First-principles data

According to DFT-PBE, Hf2ZrAl in Pmm2 has a volume of 21.0 Å³/atom.

According to DFT (LDA), germanium monosulfide in F-43m has a volume of 26.1 Å³/atom. In the lab, GeS (Pnma) shows a volume of 20.54 Å³/atom (diffraction).

At the WC level, CoCu in P3m1 (+1.5% biaxial strain in the (0001) plane) shows a net magnetic moment of 0.80 μB/atom.

According to PET-OMat-S (machine-learned potential), KCuCl2 in P4/mmm has a formation energy of -1.01 eV/atom.

At the DFT-r2SCAN level, InB3P2Sb2 in R3m shows a volume of 18.2 Å³/atom.

At the DFT-PBEsol level, Mg7Al in P-6m2 shows a formation energy of 0.02 eV/atom.

At the DFT-PBE level, yttrium oxyselenide in P-3m1 (+2% uniaxial strain along [0001]) shows a mean electron effective mass of 0.64 m_e.

At the HSE06@PBE level, Mg3Cd5O8 in Pm shows a calculated smallest direct gap of 1.933 eV.